Calculated properties

Ga2GeTe (I-42d), V_Te by r²SCAN+rVV10, against HSE06's band edges => defect's donor level, below the conduction-band bottom 0.98 eV, defect's acceptor level, above the valence-band top 0.74 eV, defect's deepest level, from the nearer band edge 0.40 eV
Ca3Al2Si2 (Immm), (001)-oriented surface by r2SCAN meta-GGA => surface energy 0.56 J/m2
Li2CuCo2O6 (C2/m), (10-1)-oriented surface by r2SCAN meta-GGA => surface energy 0.95 J/m2
Ba24Bi15PaO64 (R3m) by r2SCAN meta-GGA => density 6.59 g/cm³, energy above competing phases 115 meV/atom, cohesive energy 4.61 eV/atom
La4Bi2O (I4/mmm) by r²SCAN+rVV10 => density 7.90 g/cm³, energy above competing phases 82 meV/atom, cohesive energy 5.16 eV/atom, states at Fermi level 0.64 per eV per atom
InSiSe3 (P-31m), (0001) surface by r²SCAN+rVV10 => semilocal electron affinity 4.92 eV, semilocal ionisation energy 6.05 eV
Ti16C (P-3m1), spin-paired calculation by r2SCAN meta-GGA => volume 16.7 Å³/atom
NaYIrO4 (Pnma) by r2SCAN meta-GGA (remark: the magnetic order is undecided) => largest atomic moment 0.45 μB, magnetisation 0.00 T, size of the spin polarisation at Fermi level 0.00 %, lead of parallel spins over the best other order -2 meV per magnetic atom
Ga2AlN3 (Imm2) by DD-r²SCANH with spin-orbit coupling => excess of the least direct gap over the band gap by DD-r2SCANH 0.00 eV
α-ZnP2 (P4_32_12) by HSE06 with spin-orbit coupling where it matters, averaged at 300 K, over all directions => mean hole mass in HSE06 0.61 mₑ; vs measured: ZnP2 (P21/c): hole mass = 4.27 m_e (along a, exciton reflectivity and transmission spectra)
Hf5BN4 (I4/m) by r2SCAN meta-GGA => surface energy of the lowest termination of the easiest face at the N-rich limit 1.72 J/m²
Y16Hf4N20Br (P-4), spin-paired calculation by r2SCAN meta-GGA => density 6.83 g/cm³, cohesive energy 6.36 eV/atom, states at Fermi level 0.183 per eV per atom
Cu3ScSe3 (R-3) by r2SCAN meta-GGA => bulk modulus 71 GPa
Si2Se (Pmmn) by r²SCAN+D4 => exfoliation energy 22.0 meV/Å²
Ba16Co15RhO48 (P-1) by r²SCAN+U (remark: the magnetic order is undecided) => net magnetic moment 0.03 μB/atom
Sc2PdAg (P4/mmm), (102)-oriented surface by r2SCAN meta-GGA => work function 3.55 eV
ZrPd3 (Pm-3m), H_i by r2SCAN meta-GGA => binding energy of one added H atom -0.60 eV, volume that one added H atom takes up 3.8 Å³, change of the cell's net moment with one H atom added 0.00 μB
Ca7Sn4VSe16 (C2/m) by HSEsol => largest atomic moment 2.47 μB, magnetisation 0.00 T
L10 PtZn (P4/mmm), (100) surface by r2SCAN meta-GGA => work function 4.34 eV
MgSiO3 (C2/c), (10-1) surface, atoms: as cut, against: GaN by HSE06, as a correction to r²SCAN => ionisation energy by HSE06 10.64 eV, electron affinity by HSE06 4.52 eV
Ag2ZnGeTe3S (Cm) by r²SCAN+rVV10 => bulk modulus 51 GPa
La5Ir2O12 (C2/m) by r2SCAN meta-GGA => density 7.20 g/cm³, energy above competing phases -24 meV/atom, cohesive energy 6.39 eV/atom
LaIrIn2 (Cmcm), neutral V_In by r2SCAN meta-GGA => change of the net moment by a vacancy 0.00 μB
zircon-type LaVO4, neutral Vac_O by r2SCAN meta-GGA => change of the net moment by a vacancy 0.00 μB
LiPt2 (Fd-3m), (311)-oriented surface by r2SCAN meta-GGA => work function 4.89 eV
SrCu2GeS4 (P3_221) by r2SCAN meta-GGA => volume 20.7 Å³/atom; vs measured: SrCu2GeS4 (P32): volume = 20.81 Å³/atom (diffraction)
epsilon-Ag2V4O11 by HSE06 hybrid DFT => calculated least direct gap 2.11 eV
Ca2CdTe3 (Pnma) by r2SCAN meta-GGA => volume 32.7 Å³/atom
Ba2Ta2O7 (Cmcm) by HSE06 hybrid DFT => formation energy -3.12 eV/atom
LiNiO2 (C2/m) by r2SCAN meta-GGA => formation energy -1.54 eV/atom; vs measured: LiNiO2 (R-3m): formation enthalpy = -593.2 kJ/mol (powder, 298 K, high-temperature oxide melt drop solution calorimetry)
Hf5N2 (C2/c), (100)-oriented surface by r²SCAN+rVV10 => surface energy 2.59 J/m2
Mg2Cr3SbS8 (R-3m), neutral V_Cr, Cr-rich limit by r2SCAN meta-GGA => formation energy 3.00 eV